{"compound": "ZnS", "space_group": "P6_3mc", "system": "+2% equibiaxial strain in (0001)", "method": "r2SCAN meta-GGA", "energy relative to the unstrained cell [meV/atom]": 7.640, "mean in-plane stress, positive in tension [GPa]": 3.151}
{"compound": "AuAgRb8Br6", "space_group": "Immm", "method": "r2SCANh", "computed smallest direct gap [eV]": 2.997}
{"compound": "ScAsO4", "space_group": "P2_1/c", "method": "rSCAN", "hole mass (harmonic mean over directions) [m_e]": 2.062}
{"compound": "ScInCl6", "space_group": "C2", "method": "rev-vdW-DF2", "bulk modulus [GPa]": 16}
{"compound": "Ti3Te", "space_group": "Pm-3n", "system": "under uniaxial strain of +2% in the [001] direction, other dimensions fixed", "method": "PET-MAD-S 1.6 (machine-learned potential)", "energy relative to the unstrained cell [meV/atom]": 4.578, "uniaxial stress, positive in tension [GPa]": 4.128}
{"compound": "Hf2CaBa3S8", "space_group": "P-3m1", "method": "M05-2X", "computed smallest direct gap [eV]": 5.497}
{"compound": "LiTaO3", "space_group": "Fd-3m", "method": "r2SCAN meta-GGA", "computed band gap [eV]": 3.2, "measured": "LiTaO3 (R3c): band gap 4.71 eV (UV absorption edge)"}
{"compound": "Cu4Ge2TeSSe4", "space_group": "Cm", "method": "HSE12", "computed band gap [eV]": 1.3}
{"compound": "ZnLaCa", "space_group": "I4mm", "method": "r2SCAN meta-GGA", "lattice constant a [Å]": 3.666, "lattice constant c [Å]": 13.70, "density [g/cm³]": 4.410, "mean distance to the nearest neighbour [Å]": 3.172, "shortest distance from Zn to its first shell of neighbours [Å]": 3.168, "longest distance from Zn to its first shell of neighbours [Å]": 3.178}
{"compound": "FePSe4", "space_group": "C2/m", "method": "r2SCAN+rVV10", "density [g/cm³]": 5.464, "mean distance to the nearest neighbour [Å]": 2.396, "lattice constant a [Å]": 11.96, "lattice constant b [Å]": 3.427, "lattice constant c [Å]": 6.061, "β of the conventional cell [°]": 99.65}
{"compound": "VReFe4", "space_group": "F-43m", "method": "PBEsol+SOC", "magnetic moment [μB/atom]": 0.9}
{"compound": "AlPd2Nb", "space_group": "P6_3/mmc", "method": "MS-B86bl", "remark": "doubtful: it includes the strain energy of another functional's geometry", "formation energy [eV/atom]": -0.6}
{"compound": "SnZr2", "space_group": "I4/mmm", "method": "DFT-LDA", "remark": "doubtful: it includes the strain energy of another functional's geometry", "energy relative to the I4/mcm structure [meV/atom]": -53.97}
{"compound": "CuTi6P2", "space_group": "P-62m", "method": "PET-MAD-S 1.6 (machine-learned potential)", "formation energy [eV/atom]": -0.8}
{"compound": "MoCo3Pt4", "space_group": "I4/mmm", "method": "WC", "magnetic moment [μB/atom]": 0.7}
{"compound": "alpha-GeSe", "system": "-1.5% equibiaxial strain in (001)", "method": "r2SCAN+rVV10", "energy relative to the unstrained cell [meV/atom]": 1.755, "mean in-plane stress, positive in tension [GPa]": -0.826}